BaSe3 [Cmcm] by r2SCAN+rVV10 => calculated least direct gap 0.27 eV; vs experimental value: BaSe3 (P-421m): smallest direct gap = 1.7 eV (powder, optical absorption edge)
orthorhombic calcium thulium sulfide (CaTm2S4) [Pnma] by HSE06 (remark: 4f levels left out) => calculated least direct gap 2.44 eV
triclinic potassium copper molybdenum bromide (KCu2MoBr8) [P-1] by HSE06 => calculated least direct gap 1.32 eV
K2CuP2O7 [P-421m] by HSE06 => calculated least direct gap 3.95 eV
PaAsS4 [C2] by HSE06 => calculated least direct gap 2.22 eV, calculated band gap with spin-orbit coupling 1.98 eV, calculated least direct gap with spin-orbit coupling 2.05 eV
monoclinic sodium neodymium yttrium telluride (Na3Nd2YTe6) [C2/m] by HSE06 (remark: 4f levels left out) => calculated least direct gap 2.32 eV, calculated band gap with spin-orbit coupling 1.45 eV, calculated least direct gap with spin-orbit coupling 2.21 eV
CsBrO3 [R3m] by HSE06 => calculated least direct gap 5.63 eV, calculated band gap with spin-orbit coupling 5.55 eV
monoclinic K3Sm2SbTe6 [C2/m] by r2SCAN+rVV10 (remark: 4f levels left out) => calculated least direct gap 2.16 eV, calculated band gap with spin-orbit coupling 1.89 eV, calculated least direct gap with spin-orbit coupling 1.97 eV